AlLaF$_{6}$ [R$\bar{3}$] by AM05 → volume 17.6 Å³ per atom
Mg2NaRbSb2 [P4mm] by PBEsol+D3(BJ) → computed smallest direct gap 1.084 eV
AuPd5As [P4/mmm] by SevenNet-0 (machine-learned potential) → shear modulus (Hill average) 32.54 GPa, Young's modulus (Hill average) 90.60 GPa, elastic constant C11 177.5 GPa, elastic constant C12 114.5 GPa, elastic constant C13 125.2 GPa, elastic constant C33 175.2 GPa
Mo$_{3}$Co [Immm] by DFT-HSE06 → lowest optical phonon at the zone centre (negative if imaginary) 156.4 cm⁻¹
PbSn2ZnS4 [Cm], +3% biaxial strain in the (100) plane by HSEsol → computed band gap 1.47 eV
germanium(II) selenide (GeSe) [R$\bar{3}$m] by B3PW91 → computed smallest direct gap 0.780 eV [lab value: GeSe (Pnma): smallest direct gap 1.15 eV (single crystal, room-temperature absorption)]
RuTi$_{5}$ [Cmmm], uniaxial [100] strain of +1% by r²SCAN+SOC → volume 16.3 Å³ per atom
Sr2PtRh3 [R-3m] by OFR2 → density of states within about 0.2 eV of the Fermi level 0.885 states/eV per atom
AgAuCl$_{6}$ [P312], sheared by +1.12% between the [0001] and [1$\bar{1}$00] axes by MACE-MPA-0 (machine-learned potential) → lowest optical phonon at the zone centre (negative if imaginary) 57.58 cm⁻¹
Nb$_{2}$TiZr$_{3}$N$_{6}$ [C2/m] by SevenNet-0 (machine-learned potential) → volume 11.5 Å³ per atom
Rb$_{4}$HClBr$_{2}$ [P2/m] by optB88-vdW → lowest optical phonon at the zone centre (negative if imaginary) 34.54 cm⁻¹
cubic cuprous nitride, uniaxial [111] strain of +3%, laterally clamped by DFT-HSE06 (remark: without LO-TO splitting) → top optical phonon 635 cm⁻¹ [lab value: Cu3N (cubic anti-ReO3, Pm-3m): highest zone-centre phonon 629.1 cm⁻¹ (film, FTIR reflectivity and transmissivity)]
GaIn$_{3}$PSb$_{3}$ [Pm], sheared by +3% between the [001] and [010] axes by SevenNet-l3i5 (machine-learned potential) (remark: without LO-TO splitting) → top optical phonon 295 cm⁻¹
AgPt$_{5}$Si [P4/mmm] by optB88-vdW → volume 16.1 Å³ per atom
Ge3O4 [P21/c], +1.5% uniaxial strain along [001], other dimensions held by rVV10 → lowest optical phonon at the zone centre (negative if imaginary) 94.10 cm⁻¹
Zn$_{2}$CaP$_{2}$ [P$\bar{3}$m1], uniaxial [11$\bar{2}$0] strain of +4.5%, laterally clamped by rVV10 → computed band gap 0.47 eV